Within PBE+D3(BJ), MoSSe in P$\bar{6}$m2 (under biaxial strain of +3.6% in the (0001) plane) is found to have a volume per atom of 19.5 Å³ per atom. Within DFT-PBEsol, Mo$_2$O$_3$S$_3$ in C2/m (at a pressure of 5 GPa) is found to have a calculated energy gap of 0.00 eV. PtO2 in P63mc (-3% uniaxial strain along [1-100]) was studied in PBE+D3(BJ), where its mean strain normal to the load axis equals 1.010 %. Within WC, MoW$_2$ in P$\bar{3}$m1 (biaxially strained by +1.5% in the (0001) plane, cell otherwise fixed) is found to have a density of states N(E) averaged over approximately E$_F$ ± 0.2 eV of 0.511 states/eV per atom and an average Fermi velocity of 7.635 10⁵ m/s. ordered NiSi$_{0.25}$Ge$_{0.75}$ in Pmn2$_1$ was studied in PET-OMat-S (machine-learned potential), where its compression modulus equals 140 GPa. Al$_2$GaN$_7$Sc$_4$ in I4mm (under biaxial strain of +1.5% in the (110) plane) was studied in DFT-PBE, where its hole effective mass (harmonic mean over directions) equals 0.361 m₀, its strain energy E$_s$ equals 5.523 meV per atom and its direction-averaged in-plane stress σ$_{ip}$ (positive for tension) equals 5.566 GPa. Within PET-MAD-S 1.6 (machine-learned potential), Ag$_2$Br$_6$Se in Fm$\bar{3}$m is found to have a ΔE$_f$ of -0.16 eV/atom. Within CHGNet 0.3.0 (machine-learned potential), LiMg$_2$Mn$_3$O$_8$ in R3m (under biaxial strain of -2.4% in the (0001) plane) is found to have a volume per atom of 10.3 Å³ per atom. CuO2 in Fd-3m was studied in DFT-PBE, where its density of states N(E) averaged over approximately E$_F$ ± 0.4 eV equals 0.774 states/eV per atom, its spin polarization near E$_F$ equals 62.23 % and its largest single-site spin moment (m$_{max}$) equals 0.329 μ_B. Within DFT-PBE, monoclinic Ge₃SSeTe in Cm, #8 is found to have a volume per atom of 25.0 Å³ per atom. MgCd3S2Se2 in Cm (-2% biaxial strain in the (001) plane) was studied in HSE06@PBE, where its calculated lowest direct band-gap energy E$_{dir}$ equals 1.899 eV. ordered Bi$_2$Se$_{0.75}$S$_{0.25}$ in P3m1 (under uniaxial strain of +0.8% in the [0001] direction) was studied in DFT-PBE (remark: doubtful), where its strain energy E$_s$ equals 0.300 meV per atom. Within HSE06@PBE, willemite-II N$_4$Si$_3$ (under uniaxial strain of -1% in the [111] direction) is found to have a calculated lowest direct band-gap energy E$_{dir}$ of 5.659 eV. As measured, unstrained N4Si3 (cubic spinel, Fd-3m) has a band gap of 4.8 eV (powder, soft X-ray absorption and emission spectroscopy). A two-dimensional structure of Cl$_2$InS$_2$Y was studied in HSE06@PBE, where its calculated energy gap equals 3.99 eV. Within MEAM (force field), Ni$_5$Pd$_3$ in Pm (under biaxial strain of +1.2% in the (001) plane) is found to have a strain energy E$_s$ of 3.945 meV per atom and a direction-averaged in-plane stress σ$_{ip}$ (positive for tension) of 4.039 GPa. NiO$_4$ZnZr in C2 was studied in DFT-r2SCAN, where its net magnetic moment μ equals 0.14 Bohr magnetons per atom. MnNa$_5$O$_5$ in C2/c (ferromagnetic configuration) was studied in DFT-PBEsol, where its calculated energy gap equals 0.85 eV. sphalerite-type CdSe was studied in GW (G0W0@PBE), where its calculated energy gap equals 1.19 eV. Measurements on CdSe (F-43m) find a band gap of 1.7 eV (sphalerite, 300 K, direct). Within GFN1-xTB (tight binding), ordered MoS$_{1.25}$Se$_{0.75}$ in Pm (Pm ordering, 25% unlike pairs) (remark: doubtful: it relaxed to a cell whose proportions differ from the given one's by over 8%) is found to have an energy difference ΔE with respect to the Pm arrangement having 50% dissimilar-atom pairs of 17.43 meV per atom. LiNa$_5$S$_6$ in Amm2 was studied in DFT-PBEsol, where its longest center-to-vertex distance in the S coordination polyhedron equals 2.164 Å. Within MACE-MPA-0 (machine-learned potential), FeMnNi$_6$ in P4/mmm (remark: without LO-TO splitting) is found to have a top zone-centre optical mode of 265 cm^-1. Hf$_2$Ni$_3$Si$_4$ in Cmce (under biaxial strain of +3% in the (001) plane) was studied in DFT-r2SCAN, where its longest center-to-vertex distance in the Ni coordination polyhedron equals 2.870 Å and its perpendicular strain ε$_⊥$ along the (001) normal equals -1.941 %. TiHf2NbO8 in P2 was studied in DFT-PBE (remark: doubtful: the average over energy may be far from the value at the Fermi level itself, and can even change the other way), where its density of states N(E) averaged over approximately E$_F$ ± 0.4 eV equals 0.321 states/eV per atom and its spin polarization near E$_F$ equals 59.04 %. Within r²SCAN+D3(BJ), K6HgTe4 in P63mc (remark: doubtful: it includes the strain energy of another functional's geometry) is found to have a ΔE$_f$ of -1.10 eV/atom. Within DFT-PBEsol, Ga$_4$Ti$_5$ in P6$_3$/mcm (under biaxial strain of -2.4% in the (0001) plane) is found to have a volume per atom of 15.0 Å³ per atom. Experiment gives unstrained Ga4Ti5 (P63/mcm) a volume of 16.21 Å³/atom (diffraction). AlLa$_2$O$_6$Sc in P4/mmm was studied in DFT (LDA), where its volume per atom equals 11.6 Å³ per atom. Within DFT-r2SCAN, HfTi2VSi4 in Pmm2 (at 2 GPa) is found to have a calculated energy gap of 0.00 eV. BiLi$_2$NbO$_6$ in R3 was studied in DFT-PBEsol, where its conduction-band effective mass equals 0.75 m₀. Within r²SCAN+D3(BJ), LaTe$_2$ in P4/nmm is found to have a density of states N(E) averaged over approximately E$_F$ ± 0.4 eV of 0.183 states/eV per atom. Within PET-MAD-S 1.6 (machine-learned potential), thenardite (Na2SO4) in Fddd (+3% uniaxial strain along [100]) is found to have a strain energy E$_s$ of 2.391 meV per atom and a stress along the uniaxial loading direction (positive for tension) of 2.002 GPa. Within DFT (LDA), CSi$_6$Sn in R3m is found to have a Voigt–Reuss–Hill shear modulus of 63.22 GPa, an E$_{Hill}$ of 157.5 GPa, an elastic stiffness coefficient c$_{11}$ of 197.0 GPa, an elastic stiffness coefficient c$_{12}$ of 63.29 GPa, an elastic stiffness coefficient c$_{13}$ of 53.06 GPa and an elastic stiffness coefficient c$_{33}$ of 197.7 GPa. Within DFT-PBEsol, Chevrel-phase LiMo6Se8 in R-3 (+3% uniaxial strain along [1-100], other dimensions held) is found to have a mean NN distance of 2.528 Å, a shortest Li–X distance (X in the first shell) of 2.521 Å and a longest center-to-vertex distance in the Li coordination polyhedron of 2.521 Å.